Simulation summary

| Formula | Symmetry | System | Method | Result | lab value |
|---|---|---|---|---|---|
| karrooite (MgTi2O5) | Cmcm | +1.5% biaxial strain in the (001) plane, other dimensions held | vdW-DF2 | calculated min. direct gap 2.714 eV | unstrained MgTi2O5 (Cmcm): band gap 3.6 eV (298 K) |
| hexagonal gallium monophosphide | - | +1.2% uniaxial strain parallel to [11-20] | GGA-PBE | lattice constant a 3.884 Å; c lattice constant 6.385 Å; calculated density 3.980 g/cc; mean nearest-neighbour (NN) spacing 2.382 Å; minimum distance from P to its nearest neighbors 2.382 Å; longest center-to-vertex distance in the P coordination polyhedron 2.393 Å | GaP (P63mc): a = 3.842, c = 6.335 Å (nanostructure, synchrotron X-ray diffraction); unstrained GaP (zincblende, F-43m): density 4.14 g/cm³ (300 K) |
| ScZrCo4 | F-43m, #216 | - | SevenNet-0 (machine-learned potential) | average volume per atom 13.6 Å³/atom | - |
| rock salt magnesium monoxide | - | - | SCAN | average volume per atom 9.3 Å³/atom | volume 9.35 Å³/atom (300 K, diffraction) |